| formula | symmetry | system | theory | remark | result |
|---|---|---|---|---|---|
| NaO₂Sm | I4₁/amd | - | r²SCAN | - | shear modulus G 53 GPa; modulus of elasticity in tension 134 GPa |
| Ga₄Y₃Zn₇ | C2/m | interstitial aluminum | r²SCAN | with one Zn atom pushed out of its site | intercalation voltage for one added Al atom -0.19 V; change in cell volume induced by one extra aluminum atom 27.6 Å³ |
| MoN₄Zn₃ | Pmn2₁ | - | r²SCAN | no self-trapped carrier was found | self-trapping energy for holes 0.00 eV |
| Co₂Fe₈Ge | P-1 | - | r²SCAN | - | atomic volume 11.7 Å³ per atom |
| O₅TaW | C2/c | - | r²SCAN+U | - | net magnetization 0.00 μ_B/atom |
| CdGa2Cl8 | Pc | - | a hybrid's calculation of manganese's light (HSE06 ΔSCF on r²SCAN+U's structure, scaled to measurement) | - | photon energy of Mn(II) emission 2.008 eV |
| BeCa₂P₂ | Cmc2₁ | - | HSE06 | - | net magnetization 0.00 μ_B/atom |
| silver tungsten sulfide | I-42m | - | r²SCAN+rVV10 | - | shear modulus G 15 GPa; modulus of elasticity in tension 38 GPa |
| GeHf₃(120) | P4₂/n | - | r²SCAN | - | surface formation energy 1.93 J/m^2 |
| Co₂Eu₂I | P6₃/mmc | - | r²SCAN | - | ΔE_f -0.58 eV/atom |
| Ag2CdSnSeS3 | Cm | - | HSE06 | - | calculated band-gap energy 1.12 eV |
| magnesium zirconate | R-3 | - | DD-r²SCANH with spin-orbit coupling | - | calculated band-gap energy 7.43 eV |
| CsO₂Tl | R-3m | - | vdW-DF-cx | - | D_calc 8.48 g/cm³; ΔE vs. competing phases 6 meV atom⁻¹ |
| Bi₁₂O₂₀Sn | I23 | tin-site manganese | the study of a defect in HSE06 (with r²SCAN's lattice and size correction) | - | donor level below the CBM (HSE06) 1.65 eV; defect acceptor charge transition level (CTL) relative to E_V from the HSE06 hybrid functional 1.97 eV; HSE06 ionization energy of the deepest defect level, measured from the nearer band edge 1.65 eV |
| CaBiO3 | P21/c | (11-3) surface | r²SCAN+rVV10 | - | surface formation energy 0.97 J/m^2 |
| lithium tellurite | C2/c | - | r²SCAN+D4 | - | net magnetization 0.00 μ_B/atom |
| BK₃P₂(11-1) | C2/c | - | band alignment (HSE06, as a correction to r²SCAN+rVV10) | about 0.9 eV less on a face of like energy | OER driving force of photogenerated holes at pH 7 from HSE06 -1.84 eV; lower of the HER and OER driving forces at pH 7 for the most stable facet (HSE06) -1.84 eV |
| Br₁₆Cl₈Mo₇W | Cm | - | r²SCAN+U+rVV10 | - | bulk modulus B 14 GPa |
| Bi₃O₆Sc(10-10) | R-3 | - | r²SCAN | - | surface formation energy 0.41 J/m^2 |
| Y4InN3 | P63/mmc | - | r²SCAN | - | atomic volume 17.9 Å³ per atom |
| FeGe₁₅Hf₂₄ | Imm2 | - | r²SCAN | - | D_calc 12.04 g/cm³; ΔE vs. competing phases 30 meV atom⁻¹; cohesive energy E_c 6.09 eV/atom; DOS at E_F 0.60 per eV per atom |
| BaSrZrSnO6 | P4/nmm | (100) surface | r²SCAN+rVV10 | - | surface formation energy 1.55 J/m^2 |
| Ba₃O₉Ru₂Sr | C2/c | - | HSE06 | - | calculated band-gap energy 2.79 eV |
| FeCuAl | P4/nmm | - | r²SCAN, from the Fermi surface | - | average plasma frequency 5.86 eV |